DFT results

compound	symmetry	experiment	theory	result
CaRhGeH	P4/nmm	-	PBEsol	square-wire resistivity ρ (w = 8 nm, T = 300 K) 35.1 uOhm cm
Hf2FeH2	I4/mmm, #139	-	r²SCAN	calculated density 11.83 g/cm3; E_compound − E_competing phases 49 meV per atom; E_coh per atom 4.79 eV per atom; N(EF) 0.34 per eV per atom
Sr6GaGe	Amm2, #38	-	isotropic Eliashberg theory in PBEsol	superconducting critical temperature Tc from the isotropic Eliashberg equations 0.0 K
Sr3Ga2ON2	I4/mmm	-	r²SCAN	calculated density 5.07 g/cm3; E_compound − E_competing phases 25 meV per atom; E_coh per atom 4.21 eV per atom; N(EF) 0.15 per eV per atom
zinc germanium nitride (ZnGeN2)	I-42d, #122	ZnGeN2 (Pna21): volume 11.40 Å³/atom (diffraction)	HSE06	volume 11.3 A^3/atom
Y2MgSe4	P2/m	-	HSE06	calculated direct band gap 1.88 eV
LaAgAu2In4	P4/mmm, #123	-	r²SCAN	net magnetic moment μ 0.00 μ_B/atom
K2PbIn2O6	C2/m	-	r²SCAN	effective mass of electrons 0.41 m₀